rev-vdW-DF2 predicts that Pd2Se3S (Pc) (at 2 GPa) has a volume of 19 A^3/atom. DFT-PBEsol gives TiMoSi4 (Amm2) a D(E) averaged from about 0.2 eV below to about 0.2 eV above E_F of 0.616 states/eV per atom. HSE06@PBE predicts that lanthanum orthoniobate (P-4m2) (keeping the YNbO4 lattice) has a computed minimum direct band gap of 3.191 eV. Measurements on LaNbO4 (C2/c) find an optical gap of 4.35 eV (from a fit that allows for excitons, at an unstated temperature, by diffuse reflectance, on a powder). DFT (LDA) gives zinc-blende aluminium phosphide (F-43m) (+1.5% axial strain in the [001] direction) (remark: without LO-TO splitting) a maximum zone-center phonon frequency (no LO-TO splitting) of 439 cm⁻¹. When unstrained AlP (F-43m) is measured, the zone-centre TO phonon is 13.2 THz. DFT-PBE gives Na4SSe (Amm2) an electron effective mass m* of 0.20 m_e. DFT (LDA) predicts that indium(II) selenide (P6_3/mmc) (remark: doubtful: it includes the strain energy of another functional's geometry) has a total-energy difference E − E_R3m of 55.38 meV per atom. DFT-PBE predicts that GaSc3P4 (Cm) has a hole effective mass m_h* harmonically averaged over directions of 1.073 m_e. PET-MAD-S 1.6 (machine-learned potential) predicts that Si5Ge3 (P-43m) (under 1.5 GPa) has a volume of 21 A^3/atom. rSCAN predicts that TiZrSnBaO6 (F-43m) (remark: doubtful: it includes the strain energy of another functional's geometry) has a formation enthalpy of -3.0 eV per atom. DFT (LDA) gives TiHfC2 (Cmmm) a volume of 11 A^3/atom. LAK gives Ta2W2Ge3Si5 (Pm) (+3.6% uniaxial strain along [001]) a D(E) averaged from about 0.4 eV below to about 0.4 eV above E_F of 0.245 states/eV per atom. DFT (r2SCAN) predicts that MoTa5N6 (P-6m2) (+2.4% (0001) biaxial strain) has a volume of 11 A^3/atom.